{"formula": "BiCuO2", "sg": "P2/c", "xc": "DFT (PBEsol)", "atomic volume [Å^3/atom]": 17.6}
{"formula": "ThFe2", "sg": "Fd-3m", "xc": "r2SCAN meta-GGA", "atomic volume [Å^3/atom]": 17.4, "expt.": "ThFe2 (I4/mmm): volume 26.69 Å³/atom (diffraction)"}
{"formula": "Rb2CaSnO4", "sg": "#11", "xc": "r2SCAN meta-GGA", "atomic volume [Å^3/atom]": 19.9}
{"formula": "MgPt2In", "sg": "#225", "xc": "DFT (PBEsol)", "atomic volume [Å^3/atom]": 16.4}
{"formula": "Hg3GeF6", "sg": "C2/m", "xc": "rev-vdW-DF2", "atomic volume [Å^3/atom]": 18.4}
{"formula": "Mn2Ga2S5", "sg": "P-3m1", "xc": "r2SCAN meta-GGA", "atomic volume [Å^3/atom]": 20.3}
{"formula": "beta-Lu2Si2O7", "xc": "DFT (PBEsol)", "atomic volume [Å^3/atom]": 12.5, "expt.": "volume 12.51 Å³/atom (293 K, diffraction)"}
{"formula": "KAu3Ge", "sg": "#99", "xc": "DFT (PBE)", "atomic volume [Å^3/atom]": 24.1}
{"formula": "LiMoO3", "sg": "Pnma", "xc": "DFT (PBEsol)", "atomic volume [Å^3/atom]": 10.2}
{"formula": "Li2BeSiS4", "sg": "#31", "xc": "r2SCAN meta-GGA", "atomic volume [Å^3/atom]": 17.8}
{"formula": "YSbBr6", "sg": "#148", "xc": "r2SCAN+rVV10", "atomic volume [Å^3/atom]": 31.9}
{"formula": "RaTeI", "sg": "#12", "xc": "r2SCAN+rVV10", "atomic volume [Å^3/atom]": 41.5}
{"formula": "KNa(IO3)2", "sg": "#7", "xc": "r2SCAN meta-GGA", "atomic volume [Å^3/atom]": 17.0}
{"formula": "AgCdAl8", "sg": "#99", "xc": "r2SCAN meta-GGA", "atomic volume [Å^3/atom]": 16.6}
{"formula": "Cs3Bi2Br9 perovskite", "xc": "r2SCAN+rVV10", "atomic volume [Å^3/atom]": 37.8, "expt.": "volume 38.79 Å³/atom (diffraction)"}
{"formula": "ZrTiN2I2", "sg": "Pmm2", "xc": "r2SCAN+D4", "atomic volume [Å^3/atom]": 22.9}
{"formula": "ZrSe2", "sg": "#166", "xc": "r2SCAN+D4", "atomic volume [Å^3/atom]": 26.8}
{"formula": "CaI3(SCN)", "sg": "#31", "xc": "r2SCAN meta-GGA", "atomic volume [Å^3/atom]": 31.8}
{"formula": "Pb5I2F8", "sg": "#160", "xc": "r2SCAN+rVV10", "atomic volume [Å^3/atom]": 19.9}
{"formula": "LiGeI3", "sg": "R3c", "xc": "r2SCAN+rVV10", "atomic volume [Å^3/atom]": 32.3}
{"formula": "TaVP", "sg": "#62", "xc": "r2SCAN meta-GGA", "atomic volume [Å^3/atom]": 13.8}
{"formula": "Zr2CBi", "sg": "#194", "xc": "r2SCAN meta-GGA", "atomic volume [Å^3/atom]": 18.8}
{"formula": "LaIr2Ge7", "sg": "#65", "xc": "r2SCAN meta-GGA", "atomic volume [Å^3/atom]": 20.0}
{"formula": "zinc-blende GaSb", "sg": "F-43m", "xc": "r2SCAN meta-GGA", "atomic volume [Å^3/atom]": 28.8}
{"formula": "BiBr2Cl", "sg": "#63", "xc": "HSE06+D3", "atomic volume [Å^3/atom]": 27.3}
{"formula": "NaZnP7", "sg": "#1", "xc": "r2SCAN+rVV10", "atomic volume [Å^3/atom]": 19.9}
{"formula": "InReO4", "sg": "#88", "xc": "r2SCAN+rVV10", "atomic volume [Å^3/atom]": 16.7}
{"formula": "BaCoIrGe2", "sg": "#119", "xc": "DFT (PBEsol)", "atomic volume [Å^3/atom]": 19.8}
{"formula": "Ba3N2O2(OH)4", "sg": "#2", "xc": "HSE06+D3", "atomic volume [Å^3/atom]": 13.3}
{"formula": "ZrF4", "sg": "#121", "xc": "r2SCAN meta-GGA", "atomic volume [Å^3/atom]": 11.1, "expt.": "ZrF4 (P42/m): volume 12.04 Å³/atom (293 K, diffraction)"}
{"formula": "zincblende MgS", "xc": "r2SCAN meta-GGA", "atomic volume [Å^3/atom]": 22.8, "expt.": "MgS (Fm-3m): volume 17.61 Å³/atom (diffraction)"}
{"formula": "Sr2GaNbO6", "sg": "#87", "xc": "HSE06 hybrid DFT", "atomic volume [Å^3/atom]": 12.2}